crystal & space group & system & observed & functional & remark & highest-frequency Γ mode without LO–TO splitting [cm^-1] \\
\hline
Zr$_6$BSn$_2$ & P$\bar{6}$2m & - & - & PET-OMat-S (machine-learned potential) & without LO-TO splitting & 462 \\
TiW & Cmmm & under biaxial strain of +1.6% in the (010) plane & - & GGA-PBE & without LO-TO splitting & 219 \\
TaAlCo$_4$ & F$\bar{4}$3m & - & - & MACE-MPA-0 (machine-learned potential) & without LO-TO splitting & 364 \\
CsCl-type RbCl & - & under biaxial strain of -1% in the (110) plane & RbCl (Fm-3m): highest zone-centre phonon = 118 cm⁻¹ (film, far-infrared transmission) & GGA-PBEsol & without LO-TO splitting & 112 \\
NbW$_3$ & P4/mmm & - & - & SevenNet-0 (machine-learned potential) & without LO-TO splitting & 176 \\
ScTiO$_3$ & R$\bar{3}$c & - & - & MACE-MPA-0 (machine-learned potential) & without LO-TO splitting & 561 \\
Ca$_2$ZrTiO$_6$ & I4/m & - & - & rigid-ion Morse (force field) & without LO-TO splitting & 934 \\
Ti$_2$NiCu & P2$_1$/m & - & - & EAM (force field) & without LO-TO splitting & 279 \\
YGaAlN$_3$ & Cm & +1.5% uniaxial strain parallel to [100] & - & GGA-PBE & without LO-TO splitting & 684 \\
GdAuSb$_2$ & P4/nmm & - & - & MACE-MPA-0 (machine-learned potential) & without LO-TO splitting & 128 \\
Nb$_5$C$_2$N$_3$ & R$\bar{3}$m & - & - & MACE-MPA-0 (machine-learned potential) & without LO-TO splitting & 533 \\
Pb$_2$CGe & Pm & - & - & PET-OMat-S (machine-learned potential) & without LO-TO splitting & 820 \\
Co$_3$Pd$_2$Si$_{10}$ & C2/m & - & - & MACE-MPA-0 (machine-learned potential) & without LO-TO splitting & 362 \\
cubic CsPbBr3 & Pm-3m & -1.5% uniaxial strain along [110] & - & PET-OMAD-S (machine-learned potential) & without LO-TO splitting & 100 \\
SiGe & Amm2 & - & Si0.5Ge0.5 (diamond-type random alloy, Fd-3m): highest zone-centre phonon = 490 cm⁻¹ (film, 300 K, Raman scattering) & PET-MAD-S 1.6 (machine-learned potential) & without LO-TO splitting & 467 \\
CV$_2$ & P$\bar{3}$m1 & under biaxial strain of +2.25% in the (0001) plane & - & GFN1-xTB (tight binding) & without LO-TO splitting & 393 \\